compound & symmetry & case & functional & calculated bandgap [eV] & measured \\
\hline
MgPbHg$_{2}$Te$_{4}$ & I$\bar{4}$2m & at the lattice parameters of MgCdHg$_{2}$Te$_{4}$ & B3LYP & 1.09 & - \\
SnSi$_{3}$ & P$\bar{4}$m2 & - & GW (G₀W₀@PBE) & 0.66 & - \\
Mo$_{2}$TiSe$_{6}$ & C2/m & - & HSE & 0.00 & - \\
C$_{4}$N$_{5}$S$_{3}$ & P$\bar{1}$ & 3 GPa & r²SCAN & 0.00 & - \\
UMn2Ge2 & I4/mmm & +2.4% biaxial strain in the (001) plane & HSE & 0.00 & unstrained UMn2Ge2 (I4/mmm): band gap = 0 eV (a metal, no gap) \\
Al2PAs & Pmn21 & +2.4% uniaxial strain along [010], other dimensions held & vdW-DF-cx & 1.52 & - \\
Cs$_{2}$SeI$_{6}$ & Fm$\bar{3}$m & - & r²SCAN+D3(BJ)-ATM & 0.93 & - \\
thortveitite-type Zn$_{2}$V$_{2}$O$_{7}$ & - & sheared by +3.6% between the [010] and [100] axes & r²SCAN & 2.31 & - \\
Si3Ge7 & I-4m2 & +1.6% uniaxial strain along [100] & r²SCAN & 0.41 & - \\
MgZn$_{7}$O$_{8}$ & Cm & - & LDA & 0.95 & - \\
CO$_{2}$ & P4$_{2}$/mnm & 8 GPa & DSH & 11.27 & - \\
Sb$_{6}$SeS$_{5}$ & P1 & - & HSE06+D3(BJ) & 0.00 & - \\
WRu$_{5}$Al$_{4}$ & P4/mmm & 5 GPa & LAK & 0.00 & - \\
C$_{6}$H$_{8}$As$_{8}$S$_{8}$ & C2/m & 3 GPa & HSE06+D3(BJ) & 0.00 & - \\
MnPdS$_{2}$ & R$\bar{3}$m & - & GGA-PBEsol & 0.00 & - \\
Gd$_{4}$BiSbS$_{4}$ & P4/mmm & - & GGA-PBEsol & 0.00 & - \\